Compound & Space group & Theory & Remark & Result & measured \\
\hline
TbN & Fm-3m & DFT-HSE06 & - & lattice constant a 4.921 Å & a = 4.934 Å (NaCl type) \\
hexagonal ErSi$_{2}$ & - & OFR2 & - & lattice constant a 4.059 Å; lattice constant c 3.849 Å & a = 3.78 Å (hexagonal) \\
Sc5Ga3 & P63/mcm & DFT-r2SCAN & - & lattice constant a 8.079 Å; lattice constant c 5.944 Å & a = 8.067, c = 6.036 Å (Si3Mn5 type) \\
orthorhombic SiS$_{2}$ & - & DFT-HSE06 & - & lattice constant a 6.185 Å; lattice constant b 11.093 Å; lattice constant c 5.557 Å & a = 5.564 Å (structure determination, on the paper's own axes) \\
hexagonal Mn5Si3 & P63/mcm & revPBE+D3 & - & lattice constant a 6.679 Å; lattice constant c 4.558 Å & a = 6.912, c = 4.81 Å (hexagonal) \\
CdI2-type TiCl2 & P-3m1 & DFT-r2SCAN & it relaxed far from the starting structure & lattice constant a 3.691 Å; lattice constant c 12.632 Å & a = 3.56 Å (CdI2 type) \\
orthorhombic Sr$_{4}$V$_{2}$O$_{21}$Se$_{6}$ & No. 43 & HSEsol & - & lattice constant a 12.005 Å; lattice constant b 25.305 Å; lattice constant c 12.761 Å & a = 12.158, b = 25.161, c = 12.859 Å (296 K, diffraction, on the paper's own axes) \\
Bi4Ge3O12 & I-43d & revTPSS & - & lattice constant a 10.557 Å & a = 10.497 Å (diffraction) \\
C15 HfCo2 & Fd-3m & r2SCANh & - & lattice constant a 6.924 Å & a = 6.918 Å (C15 Cu2Mg type) \\
B3 AlP & - & OFR2 & - & lattice constant a 5.468 Å & a = 5.45 Å (300 K) \\
triclinic Ce$_{6}$Si$_{4}$S$_{17}$ & No. 2 & BLYP & - & lattice constant a 9.316 Å; lattice constant b 10.235 Å; lattice constant c 14.735 Å; cell angle α 82.30 degrees; cell angle β 87.32 degrees; cell angle γ 88.49 degrees & - \\
chalcopyrite CuAlS2 & I-42d & DFT-PBE & - & lattice constant a 5.333 Å; lattice constant c 10.559 Å & a = 5.32, c = 10.43 Å (chalcopyrite, 298 K) \\